Computed values

| formula | space group | case | method | remark | result | observed |
|---|---|---|---|---|---|---|
| Y2BNBr2 | - | point defect P_N in a sheet, 1 in 4 | PW91 | doubtful | work function φ 4.54 eV | - |
| Sc4In3N7 | No. 12 | - | r²SCAN | - | lattice parameter a 10.23 Å; cell length b 4.569 Å; lattice parameter c 7.221 Å | - |
| hexagonal close-packed Ir | - | - | r²SCAN | - | average DOS within approximately ±0.2 eV of the Fermi level 1.177 states/eV per atom; Fermi-surface average of v_F 5.316 10⁵ m/s | - |
| Li3BS3 | No. 62 | - | r²SCAN | - | calculated widest DOS gap near the Fermi level E_F 3.505 eV; calculated gap between the highest occupied and lowest unoccupied levels 3.505 eV | - |
| Ge2SeTe | No. 8 | (010) surface, 10.1 Å film | LDA | - | ionization energy 5.14 eV | - |
| Sb2Se3 | No. 62 | 2D slab, 3 layers | PBE+D3(BJ) | doubtful | electron effective mass m* 0.24 m_e | - |
| MoGeSi | I4mm | (110) surface, 11.6 Å film | GGA-PBE | - | mean nearest-neighbour distance 2.580 Å; slab thickness d between the centres of the outermost atoms 9.497 Å; minimum nearest-neighbour distance 2.511 Å | - |
| GaScO3 | No. 148 | - | GGA-PBE | - | ΔE_f -2.66 eV/atom | - |
| Ga3AlP2As2 | No. 8 | - | HSE06@PBE | - | calculated energy gap 2.09 eV | - |
| YNbO4 | No. 13 | (001) surface, 10.5 Å film | HSE06@PBE | - | calculated energy gap 5.53 eV | bulk YNbO4 (monoclinic fergusonite, C2/c): band gap 4.55 eV (powder, UV-vis diffuse reflectance) |
| GaAl4As4Sb | No. 8 | point defect Te_As (site 4 of 4), 1 in 12 | LDA | doubtful: it includes the strain energy of another functional's geometry | energy of substitution 1.05 eV | - |
| rock-salt ScC | - | (001) surface, 9.3 Å film | BLYP | doubtful: it includes the strain energy of another functional's geometry | surface energy 1.09 J/m² | - |
| ferroelectric LiNbO3 | No. 161 | - | GW (G0W0 from PBE) | - | calculated energy gap 5.01 eV | band gap 3.76 eV (powder, diffuse reflectance) |
| Ge3Si | No. 156 | point defect v_Ge[0] (site 2 of 6), 32-atom cell, Ge-rich | r²SCAN | doubtful: it includes the strain energy of another functional's geometry | E_f 2.73 eV | - |
| HfZrSe4 | No. 12 | 2D slab, 3 layers | PBE+D3(BJ) | - | energy of cleavage 0.46 J/m² | - |
| B1 ZnO | - | (110) surface, 6.0 Å film | GGA-PBE | doubtful: it includes the strain energy of another functional's geometry | surface energy 1.32 J/m² | - |
| SiO2 | No. 33 | (100) surface, 5.1 Å film | GGA-PBEsol | - | mean nearest-neighbour distance 1.621 Å; slab thickness d between the centres of the outermost atoms 2.489 Å; minimum nearest-neighbour distance 1.602 Å | - |
| PtFeCoNi5 | No. 71 | - | revPBE | - | net spin moment 1.00 μ_B/atom | - |
| Ni2SiGe | Pmc21 | (010) surface, 17.0 Å film | MACE-MPA-0 (machine-learned potential) | - | surface energy 1.86 J/m² | - |
| AgAuCd2Sb2 | No. 160 | (11-20) surface, 9.4 Å film | GGA-PBE | - | work function φ 4.31 eV | - |
| Ti2Ta2NbVSi12 | No. 5 | - | PET-MAD-S 1.6 (machine-learned potential) | - | isotropic shear modulus μ (Hill approximation) 135.6 GPa; E_VRH 314.7 GPa; highest Γ-point phonon frequency of the simulation cell 397.3 1/cm; mixing energy relative to TiTaVSi6 and TiTaNbSi6 in the P2 structure 2.545 meV atom⁻¹; Poisson's ratio (Voigt–Reuss–Hill average) 0.161; v_L (polycrystal) 7.327 km/s | - |
| Li5NCl2 | No. 166 | (11-20) surface, 3.6 Å film | HSE | - | calculated minimum direct band gap 2.063 eV | - |
| PtSe2 | - | In substituting for Pt in a sheet, 25% In | GGA-PBEsol | - | vertical distance between the top and bottom atoms 2.776 Å; average of the 6 shortest interatomic distances from the doping site 2.712 Å; relative change in area per atom 1.760 % | - |
| CoWP | No. 62 | (001) surface, 10.0 Å film | GGA-PBEsol | - | work function φ 4.39 eV | - |
| PdNiGe | No. 38 | (010) surface, 5.5 Å film | GGA-PBE | - | average DOS within approximately ±0.2 eV of the Fermi level 0.457 states/eV per atom | - |
| ZrTiSi2 | No. 31 | point defect Al_Si (next to 2 Si, 3 Ti and 4 Zr), 1 in 16 | GGA-PBEsol | - | average DOS within approximately ±0.4 eV of the Fermi level 0.388 states/eV per atom | - |
| bcc Fe | Im-3m | (111) surface, 7.3 Å film | GGA-PBE | - | spin polarisation of the electronic states near the Fermi level -4.74 %; largest atomic spin magnetic moment 2.787 μ_B | - |
| MnP-type NiSi | No. 62 | (100) surface, 12.7 Å film | LDA | - | work function φ 4.92 eV | NiSi (Pnma): work function 4.82 eV |
| Ti3Nb2N5 | No. 139 | point defect P_N (next to 6 Ti), 20% P | r²SCAN | - | average DOS within approximately ±0.4 eV of the Fermi level 0.428 states/eV per atom | - |
| Hf6ZrN7 | No. 12 | point defect Cl_N (site 1 of 4), 7.14% Cl | r²SCAN | - | average DOS within approximately ±0.4 eV of the Fermi level 0.280 states/eV per atom | - |
| Ba3Sr2Ta2Nb2O15 | No. 156 | point defect v_O[0] (site 1 of 5), 24-atom cell | GGA-PBEsol | doubtful | total magnetic moment per cell 0.057 μ_B; largest atomic spin magnetic moment 0.011 μ_B | - |
| MoP | No. 156 | point defect Te_P, 1 in 18 | GGA-PBE | - | energy of substitution 3.08 eV | - |